## NaO₃ [#4], at 5 GPa
r2SCAN meta-GGA results
remark: doubtful: the cell's symmetry or starting geometry may have kept it from a lower structure
V/N: 11.2 A^3/atom
measured: NaO3 (Imm2) at ambient pressure: volume 13.33 Å³/atom (diffraction)

## GeSi2 [P-3m1], -0.5% biaxial strain in the (0001) plane
evGW@r²SCAN results
theoretical bandgap energy: 1.09 eV

## VIr2Zn [P4/mmm], +2% biaxial strain in the (001) plane, other dimensions held
r2SCAN meta-GGA results
theoretical bandgap energy: 0.00 eV

## NbAg₃Au [#8]
PBEsol+DMFT results
long-time d-shell moment in the paramagnet (maximum over sites): 0.720 μ_B
highest instantaneous on-site magnetic moment of the d electrons: 1.960 μ_B
quasiparticle mass enhancement: 1.407

## Ni2CuZn [C2/m], on the lattice of Ir2CuZn
r2SCAN meta-GGA results
density of electronic states g(E) within roughly 0.2 eV on either side of the Fermi level: 0.720 states/eV per atom
average electron speed at the Fermi level: 3.892 10⁵ m/s
spin polarization ratio near the Fermi energy: -40.66 %
highest spin magnetic moment among all atomic sites: 0.499 μ_B

## TiCu₂Al₂ [#139]
MACE-MPA-0 (machine-learned potential) results
ΔHf: -0.12 eV atom⁻¹

## ScAl₃N₄ [#156], (0001) biaxial strain, ε = +0.5%
r2SCAN meta-GGA results
lowest optical phonon frequency at Γ (imaginary shown as negative): 124.9 1/cm
mean κ_lat (T = 300 K): 92.28 W/m·K
phonon thermal conductivity κph in the plane normal to c at 300 K: 117.2 W/m·K
phonon thermal conductivity along the c-axis at 300 K: 42.45 W/m·K
lattice thermal conductivity (κxx + κyy + κzz)/3 at 300 K with one isotope per element: 92.35 W/m·K

## Ba₂Sb₂O₇ [#74]
DFT (PBEsol) results
static k value: 17.0

## Cu₅Ge [#155]
SevenNet-0 (machine-learned potential) results
GH: 25.41 GPa
E_Hill: 71.43 GPa
elastic stiffness coefficient c11: 157.1 GPa
elastic stiffness coefficient c12: 114.5 GPa
elastic stiffness coefficient c13: 102.1 GPa
elastic stiffness coefficient c33: 183.8 GPa

## TiAu3 [P4/mmm]
HSE06 hybrid DFT results
theoretical bandgap energy: 0.00 eV

## CdZn4S4Se [R3m]
DFT (PBEsol) results
Debye temperature from elastic constants: 298.9 K

## CuGaTe₂ [#8]
DFT (PBEsol) results
lattice constant a: 7.346 Å
unit cell dimension b: 4.253 Å
lattice constant c: 7.311 Å
D_calc: 5.995 g/cc
average nearest-neighbor distance ⟨dNN⟩: 2.546 Å
mean bond length at the Ga site for 4-fold coordination: 2.680 Å
measured: CuGaTe2 (chalcopyrite, I-42d): density 5.99 g/cm³

## ScNbS4 [P2/c]
DFT (PBEsol) results
electron effective mass m*: 1.06 mₑ

## chalcopyrite ZnSiP₂
r2SCAN meta-GGA results
V/N: 18.9 A^3/atom

## Ca3AsBrCl2 [P4/mmm]
DFT (PBEsol) results
elastic stiffness coefficient c13: 12.77 GPa
elastic stiffness coefficient c33: 99.21 GPa
elastic stiffness coefficient c44: 19.35 GPa
Poisson's ratio (Voigt–Reuss–Hill average): 0.232
longitudinal wave velocity of the polycrystalline aggregate: 4.978 km/s
polycrystalline shear wave velocity: 2.942 km/s

## cubic SrRuO3 [Pm-3m]
TM results
density of electronic states g(E) within roughly 0.4 eV on either side of the Fermi level: 0.380 states/eV per atom
spin polarization ratio near the Fermi energy: -24.44 %
highest spin magnetic moment among all atomic sites: 1.381 μ_B
measured: SrRuO3 (Pnma): ordered moment 1.4 μB (for Ru, neutron powder diffraction)